Benchmark for GdGa2 (P6/mmm)

Volume. Calculations give 20.61 Å³/atom with PBEsol, 21.67 Å³/atom with PBE, 21.63 Å³/atom with PET-OMat-S (machine-learned potential), 21.61 Å³/atom with MACE-MPA-0 (machine-learned potential) and 21.27 Å³/atom with r²SCAN. In the lab it is 21.30 Å³/atom (diffraction).

Lattice constant a. Calculations give 4.188 Å with PBEsol. In the lab it is 4.223 Å (AlB2 type) and 4.221 Å (AlB2 type, X-ray diffraction).

Lattice constant c. Calculations give 4.072 Å with PBEsol. In the lab it is 4.137 Å (diffraction) and 4.141 Å (AlB2 type, X-ray diffraction).

Formation energy. Calculations give -0.658 eV/atom with PET-OMat-S (machine-learned potential), -0.653 eV/atom with PBE, -0.744 eV/atom with r²SCAN and -0.704 eV/atom with PBEsol. Measurements give -218.4 kJ/mol, or -0.7545 eV/atom (formation enthalpy, high-temperature direct synthesis calorimetry).